Al₆InP₇ (Imm2) was studied in LDA, where its atomic volume equals 20.6 A^3/atom. Within r2SCAN, MgSc2O4 (Cmce) is found to have an atomic volume of 11.4 A^3/atom. Within optPBE-vdW, AuCaF₅ (P1̄) is found to have an atomic volume of 17.3 A^3/atom. Hf₂InN₂ (P2/m) was studied in LDA, where its atomic volume equals 15.4 A^3/atom. Within MACE-MPA-0+D3(BJ) (machine-learned potential), Ca₃Cd₂O₆Sr (C2) is found to have an atomic volume of 14.1 A^3/atom. Al₂S₃SeZn (Cm) was studied in r2SCAN, where its atomic volume equals 21.4 A^3/atom. HfMgPd₂ (Fm3̄m) (+1% biaxial strain in the (111) plane) was studied in PET-OMat-S (machine-learned potential), where its atomic volume equals 17.5 A^3/atom. Within r2SCAN, BaRb₂Sn₂Te₄ (C2/m) is found to have an atomic volume of 40.6 A^3/atom. In2Ga3Sb3As2 (R3m) was studied in r2SCAN+D3(BJ)-ATM+SOC, where its atomic volume equals 28.4 A^3/atom. AgTaTiW (P4mm) was studied in r2SCAN, where its atomic volume equals 16.9 A^3/atom. KMg4Sb3 (P4/mmm) was studied in PBEsol, where its atomic volume equals 29.8 A^3/atom. Within WC, Hf₂InPd (P4/mmm) is found to have an atomic volume of 19.2 A^3/atom. In₅P₃Sb₂ (R3m) was studied in MS0, where its atomic volume equals 29.3 A^3/atom. GeN₂OSi (Cm) (+1% biaxial strain in the (001) plane) was studied in PBEsol, where its atomic volume equals 13.1 A^3/atom. CaGeHIn (P3m1) was studied in r2SCAN, where its atomic volume equals 20.3 A^3/atom. Within rigid-ion Morse (force field), zinc orthotitanate (P3̄m1) is found to have an atomic volume of 11.4 A^3/atom. Experiment gives Zn2TiO4 (P4322) a volume of 10.81 Å³/atom (diffraction). Ti3Ag4 (I4/mmm) was studied in HISS, where its atomic volume equals 17.1 A^3/atom. BiCuO₈W₂ (P1) (-0.5% biaxial strain in the (001) plane) was studied in r2SCAN, where its atomic volume equals 13.3 A^3/atom. As measured, unstrained BiCuO8W2 (P1) has a volume of 13.12 Å³/atom (diffraction). Cs2LiInCl6 (P-3m1) (+0.75% uniaxial strain along [1-100]) was studied in HSE06, where its atomic volume equals 30.3 A^3/atom. In the lab, unstrained Cs2LiInCl6 (R-3m) shows a volume of 28.02 Å³/atom (diffraction). RhNiZn2 (P4/mmm) was studied in MACE-MPA-0 (machine-learned potential), where its atomic volume equals 13.1 A^3/atom. Within PET-OMAD-S (machine-learned potential), CsGaMg₂Se₄ (I4̄2m) is found to have an atomic volume of 28.0 A^3/atom. Mg2GeO4 (Fd-3m) (+1.5% uniaxial strain along [001]) was studied in BLYP, where its atomic volume equals 10.7 A^3/atom. Experimentally, unstrained Mg2GeO4 (Fd-3m) has a volume of 10.01 Å³/atom (diffraction). AuCaPSr (F4̄3m) was studied in LDA, where its atomic volume equals 22.7 A^3/atom. Al₂Ru (I4/mmm) (-2.25% uniaxial strain along [110]) was studied in r2SCAN, where its atomic volume equals 13.6 A^3/atom.